* CuZnGe (space group F-43m): r2SCAN meta-GGA width of the energy window where the principal components of Re ε differ in sign 0.00 eV, C* 23, L* 74, red–green coordinate a* 12, color coordinate b* -20, lowest principal plasma energy 8.16 eV
* Cs2Au2Hg (space group Cm): optB86b-vdW atomic volume 39.0 Å³/atom
* Zr2N2IBr (space group Pmm2): r2SCAN+D4 calculated bandgap energy 1.78 eV
* Li2HfO3 (space group C2/c): HSE06 hybrid DFT atomic volume 10.0 Å³/atom
* RbAuSe (space group Pmma): r2SCAN+rVV10 atomic volume 31.1 Å³/atom; vs measured: RbAuSe (Cmcm): volume 31.76 Å³/atom (diffraction)
* γ-TiH (space group P4_2/mmc): r2SCAN meta-GGA signed spin polarisation of the current (majority +, minority −) 0.0 %
* Tl2SnP2S6 (space group P-3): r2SCAN meta-GGA hole effective mass in the heaviest direction 1.46 mₑ, energy separation to the next band at the valence band maximum 0.01 eV, minimum CB to CB+1 separation ΔE_min around the CBM 1.35 eV, minimum energy spacing between the highest and second-highest valence bands near the band edge 0.00 eV, r2SCAN mean in-plane electron effective mass m_e* 0.38 mₑ
* Sr3PdGa5 (space group P-62m), wavelength: 633, thickness: 10: DFT (PBEsol) volume-normalized absorption cross-section of a small spherical particle in water, averaged over λ = 700–1350 nm 7.8 μm² per μm³, mean imaginary relative permittivity ε″ due to interband transitions in the 800–2500 nm range 27.5
* KBaCu4As4 (space group Cmmm): r2SCAN+rVV10, from the optical spectrum ħω_p (Drude) 3.32 eV
* SrTe2 (space group I4/mcm), temperature: 300: Boltzmann equation in PET-MAD (on a structure that the potential relaxed and DFT didn't) phonon MFP at 50% of cumulative κ_L at room temperature from the Boltzmann transport equation with an MLIP 18.1 nm
* Ca2Pd3Au (space group R-3m): r2SCAN meta-GGA ΔH_f -0.75 eV per atom
* chalcopyrite CuBS2: r2SCAN+rVV10 magnetization M 0.00 μB per atom